First-principles data

C1 In1 Ti2 (space group R3m, No. 160) was studied in vdW-DF2, where its volume equals 16.1 Å³/atom. hcp Rh (space group P6_3/mmc, No. 194) was studied in GGA-PBEsol, where its volume equals 13.6 Å³/atom. Measurements on Rh (Fm-3m) find a volume of 13.75 Å³/atom (diffraction). Within WC, BC8 Si is found to have a volume of 18.4 Å³/atom. In the lab, it shows a volume of 18.26 Å³/atom (diffraction). La1 O10 Pd4 Y3 (space group Pm, No. 6) (-1.2% (001) biaxial strain) was studied in r²SCAN, where its volume equals 12.7 Å³/atom.